## trirutile O6Ta2V, (100) surface, 4.8 Å thick
r2SCAN results
remark: not the ground state
average nearest-neighbor distance ⟨d_NN⟩: 1.886 angstrom
geometric slab thickness excluding atomic radii: 4.494 angstrom
smallest interatomic separation: 1.805 angstrom

## fcc neptunium dihydride
r2SCAN results
remark: not the ground state
total magnetic moment per atom: 1.25 μ_B/atom

## β-AuTi3
PBEsol results
near-Fermi-level density of states (DOS, window half-width ≈ 0.4 eV): 1.070 states/eV per atom

## Ta8W (space group I4/mmm), neutral O interstitial defect, 27-atom host supercell
HSE06 results
near-Fermi-level density of states (DOS, window half-width ≈ 0.4 eV): 0.783 states/eV per atom

## Ag2Pd5Zr (space group I4/mmm)
PBEsol results
wavenumber of the lowest-lying optical phonon at the Brillouin zone centre (negative if imaginary): 107.9 1/cm

## AlAu4 (space group I4/m), neutral H interstitial defect, 25-atom host supercell
WC results
near-Fermi-level density of states (DOS, window half-width ≈ 0.4 eV): 0.260 states/eV per atom

## PdSnSe3, Bi substituting for Se (next to 3 Pd) in a sheet, 1 in 12
TM results
remark: doubtful: it includes the strain energy of another functional's geometry
ΔE_sub: 0.43 eV

## HfS6Ti2 (space group C2/m)
r²SCAN+D3(BJ) results
heat of formation: -1.67 eV atom⁻¹

## AuPt3Sb8 (space group R-3), Sn replacing Sb (next to 1 Au, 2 Pt and 1 Sb), sublattice concentration 1/16
r2SCAN results
ΔE_sub: -0.09 eV

## alpha-Sn (space group Fd-3m), Ca substituting for Sn, 1 in 32
PBEsol results
near-Fermi-level density of states (DOS, window half-width ≈ 0.4 eV): 0.246 states/eV per atom

## Ag2GaLa3NiSn2 (space group Amm2)
PBEsol results
mean atomic volume: 23.1 Å³/atom

## wurtzite CdTe (space group P63mc), Ir substituting for Cd, 1 in 18
r2SCAN results
calculated largest gap near E_F: 0.508 eV
calculated E_gap (HOMO-LUMO): 0.508 eV
experimental value: CdTe (P63mc): band gap = 1.47 eV (film, UV-Vis absorption)